{"formula": "ordered Ta0.5Nb0.5BiP", "sg": "Pm, monoclinic", "xc": "GGA-PBEsol", "Debye temperature Θ_D from the average sound velocity [K]": 244.4}
{"formula": "Y6NbS12", "sg": "R-3, rhombohedral", "xc": "SOGGA", "electronic density of states near the Fermi level (within about 0.4 eV) [states/eV per atom]": 0.498}
{"formula": "NbW8", "sg": "I4/mmm", "xc": "OFR2", "electronic density of states near the Fermi level (within about 0.2 eV) [states/eV per atom]": 0.399}
{"formula": "SrAu5", "sg": "P6/mmm", "xc": "PET-OMat-S (machine-learned potential)", "compression modulus [GPa]": 87}
{"formula": "Tl2TeS4", "sg": "C2/m, monoclinic", "xc": "LDA", "formation energy from the elements [eV/atom]": -0.1}
{"formula": "C4H12F4O2Se2Sn2", "sg": "P-1, triclinic", "case": "-1.2% axial strain in the [100] direction", "xc": "HSE06+D3", "remark": "doubtful: the cell may not be fully relaxed", "hole effective mass (harmonic mean over directions) [m_e]": 2.343, "energy difference ΔE with respect to the unstrained lattice [meV/atom]": 0.117, "uniaxial normal stress (compression negative) [GPa]": -0.112}
{"formula": "Na2K2ZnBi2", "sg": "R-3m, rhombohedral", "xc": "HSE", "calculated lowest direct bandgap [eV]": 0.786, "hole effective mass (harmonic mean over directions) [m_e]": 0.797}
{"formula": "RbGeCl3", "sg": "R-3", "xc": "M05", "calculated lowest direct bandgap [eV]": 5.746, "measured": "RbGeCl3 (P21/m): optical gap 3.9 eV (powder, UV-visible absorption edge)"}
{"formula": "In4MnPd5", "sg": "P4/mmm, tetragonal", "xc": "r²SCAN", "remark": "not the ground state", "compression modulus [GPa]": 134}
{"formula": "CuSb", "sg": "P21/m, monoclinic", "xc": "r²SCAN", "volume per atom [A^3/atom]": 19}
{"formula": "RbYS2", "sg": "R-3m", "xc": "GGA-PBEsol", "static dielectric constant κ": 12}
{"formula": "MnPt2Zn", "sg": "R-3m, rhombohedral", "xc": "GGA-PBEsol", "volume per atom [A^3/atom]": 14}
{"formula": "C2H3N", "sg": "P21/c", "case": "at 6 GPa", "xc": "HSE06+D3(BJ)", "lowest Γ-point phonon frequency excluding acoustic modes (imaginary reported as negative) [1/cm]": 99.26}
{"formula": "CuPdAgIn", "sg": "Pmm2, orthorhombic", "xc": "SevenNet-0 (machine-learned potential)", "remark": "without LO-TO splitting", "highest optical phonon frequency at Γ [1/cm]": 176}
{"formula": "MnCu4S5", "sg": "I-4", "xc": "r²SCAN", "electronic density of states near the Fermi level (within about 0.2 eV) [states/eV per atom]": 0.784, "spin polarization ratio near the Fermi energy [%]": 10.91, "maximum atom-resolved spin moment [Bohr magnetons]": 3.703}
{"formula": "scheelite-type LuVO4", "sg": "I41/a", "case": "+1.6% biaxial strain in the (001) plane, other dimensions held", "xc": "HSE", "calculated lowest direct bandgap [eV]": 4.267, "hole effective mass (harmonic mean over directions) [m_e]": 2.458, "energy difference ΔE with respect to the unstrained lattice [meV/atom]": 6.699, "mean in-plane stress (negative in compression) [GPa]": 5.850, "measured": "unstrained LuVO4 (I41/amd): band gap 3.87 eV (luminescence excitation spectra)"}
{"formula": "HfPtS4", "sg": "P1, triclinic", "case": "at 6 GPa", "xc": "r²SCAN+rVV10", "remark": "doubtful", "effective mass of electrons [m_e]": 0.60}
{"formula": "LaCoSi2", "sg": "Cmcm, orthorhombic", "case": "in the unit cell of LaRhSi2", "xc": "r²SCAN", "electronic density of states near the Fermi level (within about 0.2 eV) [states/eV per atom]": 0.576}
{"formula": "Ca2TaPt4Si3", "sg": "P-4m2", "xc": "SevenNet-0 (machine-learned potential)", "lowest Γ-point phonon frequency excluding acoustic modes (imaginary reported as negative) [1/cm]": 45.08}
{"formula": "C24H12Cl4N4O2S8", "sg": "P-1, triclinic", "xc": "r²SCAN+D3(BJ)", "largest S–ligand distance in the first coordination shell [angstrom]": 1.746}
{"formula": "NiPd3", "sg": "Cmmm, orthorhombic", "xc": "EAM (force field)", "Hill shear modulus [GPa]": 52.86, "VRH-averaged elastic modulus E [GPa]": 144.7, "Poisson's ratio from the Hill-averaged bulk and shear moduli": 0.369, "longitudinal sound velocity v_l (polycrystalline) [km s⁻¹]": 4.768, "shear sound speed (polycrystalline) [km s⁻¹]": 2.174, "Debye temperature Θ_D from the average sound velocity [K]": 302.5}
{"formula": "Pd2Pb3", "sg": "P63/mmc, hexagonal", "xc": "r²SCAN", "lowest Γ-point phonon frequency excluding acoustic modes (imaginary reported as negative) [1/cm]": 32.53}
{"formula": "CsLuTe2", "sg": "P63/mmc", "xc": "BEEF-vdW", "hole effective mass (harmonic mean over directions) [m_e]": 0.414}
{"formula": "In2Ti2O7", "sg": "C2/m, monoclinic", "case": "biaxially strained by -1% in the (001) plane", "xc": "HSE", "a-axis lattice constant [angstrom]": 6.406, "b lattice parameter [angstrom]": 8.990, "cell length c [angstrom]": 5.253, "calculated density [g/cm3]": 4.879, "mean nearest-neighbor separation [angstrom]": 1.874, "shortest Ti nearest-neighbour distance [angstrom]": 1.785}
{"formula": "LiNbIrAl", "sg": "P-42m", "xc": "GGA-PBEsol", "calculated E_gap [eV]": 0.0}
{"formula": "cinnabar (HgS)", "case": "at 1 GPa", "xc": "PET-OMAD-S+D3(BJ) (machine-learned potential)", "volume per atom [A^3/atom]": 21, "measured": "HgS (P3221) at ambient pressure: volume 23.55 Å³/atom (diffraction)"}
{"formula": "CrPt2", "sg": "Immm, orthorhombic", "case": "in the unit cell of NbPt2", "xc": "r²SCAN+rVV10", "magnetic moment per atom [μ_B/atom]": 1.0}
{"formula": "C7H5NS5", "sg": "P-1, triclinic", "case": "-1.5% axial strain in the [100] direction", "xc": "r²SCAN+D4", "calculated lowest direct bandgap [eV]": 1.372}
{"formula": "V2GaB", "sg": "P63/mmc, hexagonal", "xc": "GGA-PBEsol", "remark": "without LO-TO splitting", "highest optical phonon frequency at Γ [1/cm]": 712}
{"formula": "ZrMoSi", "sg": "I4/mmm", "xc": "r²SCAN+rVV10", "electronic density of states near the Fermi level (within about 0.2 eV) [states/eV per atom]": 0.483, "relative energy E_rel (reference: Pnma structure) [meV/atom]": 84.49}
{"formula": "Na2ZrSeO6", "sg": "R-3, rhombohedral", "case": "+2% biaxial (0001) strain at constant perpendicular cell length", "xc": "r²SCAN", "mean in-plane stress (negative in compression) [GPa]": 6.992}
{"formula": "Ta2CoNiSi4", "sg": "Pm", "xc": "GGA-PBEsol", "electronic density of states near the Fermi level (within about 0.2 eV) [states/eV per atom]": 0.333}